DFT results

crystal & space group & system & method & remark & result & observed \\
\hline
orthorhombic HfNbWAl$_9$ & No. 42 & - & DFT-PBEsol & doubtful & electron-phonon coupling constant λ 0.098; mean free path l$_e$ of conduction electrons at room temperature 17.64 nm & - \\
ZnAuZr$_2$ & Pmm2 & - & DFT-r2SCAN & - & electron-phonon coupling constant λ 0.810; mean free path l$_e$ of conduction electrons at room temperature 2.085 nm & - \\
Al & Fm$\bar{3}$m & - & DFT-r2SCAN & - & electron-phonon coupling constant λ 0.373; mean free path l$_e$ of conduction electrons at room temperature 27.24 nm & electron–phonon coupling constant 0.38 (by McMillan's formula, inverted McMillan formula from Tc and the Debye temperature) \\
In$_3$CuCo & P3m1 & under biaxial strain of +2% in the (11$\bar{2}$0) plane & DFT-r2SCAN & - & electron-phonon coupling constant λ 0.166; mean free path l$_e$ of conduction electrons at room temperature 15.70 nm & - \\
TaW2Nb & Pm & on the lattice of TaW2Mo & DFT-r2SCAN & - & electron-phonon coupling constant λ 0.370; mean free path l$_e$ of conduction electrons at room temperature 11.73 nm & - \\
InCu$_2$ & Fd$\bar{3}$m & - & DFT-r2SCAN & doubtful: two programs disagree under PBEsol & electron-phonon coupling constant λ 0.261 & - \\
Mo2PtNi & Pmm2 & - & DFT-r2SCAN & - & electron-phonon coupling constant λ 0.397; mean free path l$_e$ of conduction electrons at room temperature 5.059 nm & - \\
InZr$_3$B & Pm$\bar{3}$m & - & DFT-r2SCAN & doubtful: two programs disagree under PBEsol & electron-phonon coupling constant λ 0.532 & - \\
CoV$_3$ & Pm$\bar{3}$n & - & DFT-PBEsol & - & electron-phonon coupling constant λ 0.294; mean free path l$_e$ of conduction electrons at room temperature 5.162 nm & - \\
CuLa$_2$C & Immm & in the La$_2$RuC lattice & DFT-r2SCAN & - & electron-phonon coupling constant λ 0.422; mean free path l$_e$ of conduction electrons at room temperature 6.359 nm & - \\
La2PdCu3 & Pmm2 & - & DFT-r2SCAN & - & electron-phonon coupling constant λ 0.576; mean free path l$_e$ of conduction electrons at room temperature 4.534 nm & - \\
TaHf$_3$C$_4$ & Cmmm & - & DFT-r2SCAN & - & electron-phonon coupling constant λ 0.384; mean free path l$_e$ of conduction electrons at room temperature 10.91 nm & - \\
AlGaZn$_2$Ca & Imm2 & - & DFT-r2SCAN & - & electron-phonon coupling constant λ 0.399; mean free path l$_e$ of conduction electrons at room temperature 10.58 nm & - \\
ordered Ti$_{0.75}$Zr$_{0.25}$Ru & Pmmm & in the Ti$_3$NbRu$_4$ lattice & DFT-PBEsol & - & electron-phonon coupling constant λ 0.157; mean free path l$_e$ of conduction electrons at room temperature 29.59 nm & - \\
WTiSi & Pmmn & - & DFT-PBEsol & - & electron-phonon coupling constant λ 0.646; mean free path l$_e$ of conduction electrons at room temperature 3.281 nm & - \\
IrV$_6$Ge & Pm$\bar{3}$ & - & DFT-PBEsol & doubtful & electron-phonon coupling constant λ 1.057; mean free path l$_e$ of conduction electrons at room temperature 1.479 nm & - \\
GaCuCaSr & Amm2 & - & DFT-r2SCAN & - & electron-phonon coupling constant λ 0.507; mean free path l$_e$ of conduction electrons at room temperature 4.917 nm & - \\
V$_2$CSi & Pmn2$_1$ & - & DFT-r2SCAN & - & electron-phonon coupling constant λ 0.341; mean free path l$_e$ of conduction electrons at room temperature 4.580 nm & - \\
orthorhombic WP & - & uniaxial strain ε = -2% along [100] & DFT-PBEsol & - & electron-phonon coupling constant λ 0.462; mean free path l$_e$ of conduction electrons at room temperature 4.532 nm & unstrained WP (Pnma): electron–phonon coupling constant 0.453 (single crystal, by McMillan's formula, McMillan formula) \\
Co$_2$WB$_4$ & Immm & - & DFT-r2SCAN & - & electron-phonon coupling constant λ 0.161; mean free path l$_e$ of conduction electrons at room temperature 16.95 nm & - \\
Ir$_2$Ru & Cmcm & in the RuCu$_2$ lattice & DFT-PBEsol & - & electron-phonon coupling constant λ 0.399; mean free path l$_e$ of conduction electrons at room temperature 8.918 nm & - \\
Pd$_2$Ca$_3$ & Immm & - & DFT-r2SCAN & - & electron-phonon coupling constant λ 0.289; mean free path l$_e$ of conduction electrons at room temperature 10.97 nm & - \\
InZnSc$_2$ & Fm$\bar{3}$m & in the Sc$_2$ZnAl lattice & DFT-PBEsol & - & electron-phonon coupling constant λ 0.166; mean free path l$_e$ of conduction electrons at room temperature 6.631 nm & - \\
Al$_2$NiSc & Cmcm & - & DFT-PBEsol & - & electron-phonon coupling constant λ 0.250; mean free path l$_e$ of conduction electrons at room temperature 9.234 nm & - \\
CaTi2N3 & Immm & - & DFT-r2SCAN & - & electron-phonon coupling constant λ 0.369; mean free path l$_e$ of conduction electrons at room temperature 5.053 nm & - \\
CaZnGe & F-43m & - & DFT-PBEsol & doubtful & electron-phonon coupling constant λ 0.144; mean free path l$_e$ of conduction electrons at room temperature 15.66 nm & - \\
TaNbAl4 & F-43m & on the lattice of ZrNbAl4 & DFT-r2SCAN & - & electron-phonon coupling constant λ 0.864; mean free path l$_e$ of conduction electrons at room temperature 2.889 nm & - \\
Co4HfZrSi4 & Cmmm & - & DFT-r2SCAN & - & electron-phonon coupling constant λ 0.217; mean free path l$_e$ of conduction electrons at room temperature 11.03 nm & - \\
Ni$_3$RuSi$_8$ & Pm$\bar{3}$m & - & DFT-r2SCAN & - & electron-phonon coupling constant λ 0.280; mean free path l$_e$ of conduction electrons at room temperature 14.00 nm & - \\
NbS & Cmcm & - & DFT-PBEsol & - & electron-phonon coupling constant λ 1.095; mean free path l$_e$ of conduction electrons at room temperature 2.469 nm & - \\
W2IrNi & Pmmm & on the lattice of W2IrPt & DFT-r2SCAN & - & electron-phonon coupling constant λ 0.568; mean free path l$_e$ of conduction electrons at room temperature 5.366 nm & - \\
YZn2Ga & Amm2 & - & DFT-r2SCAN & - & electron-phonon coupling constant λ 0.344; mean free path l$_e$ of conduction electrons at room temperature 8.053 nm & - \\